DFT results

Compound & Space group & Case & lab value & Functional & Remark & Result \\
\hline
trigonal SnHf2S4Te2 & P3m1 & ε_biax = -2.4% in the (0001) plane, all other strains zero & - & r2SCAN+D3(BJ) & - & electronic density of states near the Fermi level (within about 0.2 eV) 0.249 states/eV per atom; strain energy 14.48 meV/atom; mean in-plane stress σ∥ (positive = tensile) -3.814 GPa \\
cubic RuTlKF6 & F-43m & - & - & DFT (PBEsol) & - & spin polarisation near the Fermi level -100 %; largest single-site spin moment (m_max) 1.499 Bohr magnetons \\
orthorhombic Ag2Nb & Immm & - & - & WC & doubtful & average band velocity magnitude at EF 3.368 10⁵ m/s \\
orthorhombic AlCo8NbTi2 & Fmmm & under biaxial strain of -1% in the (001) plane & - & hybrid DFT (HSE06) & - & electronic density of states near the Fermi level (within about 0.4 eV) 0.400 states/eV per atom \\
cubic Cu3CoMo4Nb4Ti4 & P-43m & - & - & hybrid DFT (HSE06) & - & magnetic moment 0.10 μ_B/atom \\
hexagonal In3FeZr2 & P63/mmc & constrained to the Zr2FeAl3 lattice & - & DFT (r2SCAN) & - & magnetic moment 0.44 μ_B/atom \\
C15 Co2Nb & - & +1.5% strain applied along the [001] axis & unstrained Co2Nb (Fd-3m): volume 12.95 Å³/atom (diffraction) & DFT (r2SCAN) & - & cell volume per atom 12.4 Å3/atom \\
Sc4PtCo2Ga & R-3m & - & - & DFT (r2SCAN) & - & electronic density of states near the Fermi level (within about 0.2 eV) 0.379 states/eV per atom; spin polarisation near the Fermi level 14.09 %; shear modulus (VRH average) 64.00 GPa; modulus of elasticity (Hill average) 160.2 GPa; elastic modulus C11 199.1 GPa; elastic modulus C12 67.02 GPa \\